Simulation summary

cesium platinum arsenide Cs2PtAs2 (#14) by r2SCAN => volume 33.0 Å^3/atom
SrHBr (P4/nmm) by PBE => volume 22.2 Å^3/atom; vs experimental value: volume = 21.99 Å³/atom (diffraction)
iron thorium selenide FeTh2Se5 (#15) by r2SCAN => volume 24.7 Å^3/atom
SrPb2(PF6)F5 (#1) by r²SCAN+rVV10 => volume 14.3 Å^3/atom
beryllium ferrite (#62) by r²SCAN+U => volume 9.4 Å^3/atom
CdSi4P4Cl2 (P-3m1) by r2SCAN => volume 22.6 Å^3/atom
MnNbBr4Cl2 (#5) by r²SCAN+U+rVV10 => volume 27.9 Å^3/atom
calcium lead iridium oxide CaPb2IrO6 (#14) by r2SCAN => volume 13.9 Å^3/atom
manganese vanadium oxide Mn7VO12 (#15) by r²SCAN+U => volume 10.6 Å^3/atom
RbCuBr2Cl3 (C2/c) by r²SCAN+rVV10 => volume 28.4 Å^3/atom
LiInSn intermetallic (#186) by r2SCAN => volume 24.8 Å^3/atom; vs experimental value: LiInSn (F-43m): volume = 24.80 Å³/atom (diffraction)
BiAc4O4Br (#65) by r²SCAN+rVV10 => volume 24.4 Å^3/atom
lithium copper sulfide Li2Cu3S3 (#187) by r2SCAN => volume 16.3 Å^3/atom
sodium calcium actinium sulfide Na3Ca2Ac3S8 (#166) by r2SCAN => volume 26.4 Å^3/atom
zirconium vanadium silicide Zr4VSi3 (#140) by PBE => volume 17.7 Å^3/atom
barium ytterbium iodide Ba2YbI6 (#189) by r²SCAN+rVV10 => volume 38.2 Å^3/atom
rubidium scandium oxide RbScO2 (#194) by HSE06 => volume 14.6 Å^3/atom; vs experimental value: volume = 14.63 Å³/atom (diffraction)
lithium chromium oxide Li8CrO6 (#185) by r2SCAN => volume 9.2 Å^3/atom
thallium palladium selenide Tl2PdSe2 (#55) by r²SCAN+rVV10 => volume 25.4 Å^3/atom
Li5Co2Al3 intermetallic (#123) by PBE => volume 15.3 Å^3/atom
TlHgAu(CN)3 (#12) by r²SCAN+rVV10 => volume 18.9 Å^3/atom
cerium aluminum antimonide Ce2Al7Sb10 (#115) by PBE => volume 29.5 Å^3/atom
palladium antimonide Pd3Sb (#82) by r2SCAN => volume 17.0 Å^3/atom
yttrium copper oxide YCu2O4 (#15) by PBE => volume 11.2 Å^3/atom